Computed values

Stillinger-Weber (force field) run on ordered Cd0.75Zn0.25Se in P-43m, no. 215 finished: volume = 26.4 Å³ per atom
GGA-PBE run on Ag5SnPbO6 in P312, no. 149, -1.5% uniaxial deformation along [11-20] finished: volume = 15.2 Å³ per atom
GGA-PBEsol run on rock-salt HfN in Fm-3m, no. 225 finished: volume = 11.4 Å³ per atom [experiment: volume 11.53 Å³/atom (diffraction)]
GGA-PBEsol run on Sr2FeO3Cl in P4/nmm, +3% uniaxial strain along [110] finished: volume = 15.6 Å³ per atom [experiment: unstrained Sr2FeO3Cl (P4/nmm): volume 15.72 Å³/atom (diffraction)]
DFT-LDA run on Li2CuO2 in C2/c, no. 15, -1% uniaxial deformation along [100] finished: volume = 9.5 Å³ per atom [experiment: unstrained Li2CuO2 (Immm): volume 9.62 Å³/atom (diffraction)]
PET-OMat-S (machine-learned potential) run on Zn4SSeTe2 in Cm, no. 8 finished: volume = 25.7 Å³ per atom
DFT-LDA run on 4H-GeC in P6_3mc, no. 186 finished: volume = 11.4 Å³ per atom
r²SCAN run on B2NP in P3m1 finished: volume = 8.8 Å³ per atom
GGA-PBE run on MgGa2SiO6 in P-6m2, no. 187, P = 1.5 GPa finished: volume = 10.3 Å³ per atom
PBE+D3(BJ) run on CsKO in F-43m, no. 216, -0.8% (111) biaxial strain finished: volume = 25.8 Å³ per atom
PBE+U run on GdTlMo2O8 in P4/nnc finished: volume = 16.0 Å³ per atom
RPBE run on BaHCl in P63/mmc (remark: doubtful: it relaxed to a cell whose proportions differ from the given one's by over 8%) finished: volume = 25.8 Å³ per atom [experiment: BaHCl (P4/nmm): volume 23.32 Å³/atom (diffraction)]
PBE+D3(BJ) run on CdSn5O6 in Cm, no. 8, P = 10 GPa finished: volume = 14.6 Å³ per atom
GGA-PBEsol run on GaIn5N6 in Amm2, no. 38 finished: volume = 14.2 Å³ per atom
PET-OMat-S (machine-learned potential) run on ordered Ge0.5Si0.5O2 in P-42_1m, no. 113 finished: volume = 8.9 Å³ per atom
LAK run on NaCl finished: volume = 21.3 Å³ per atom [experiment: volume 22.19 Å³/atom (diffraction)]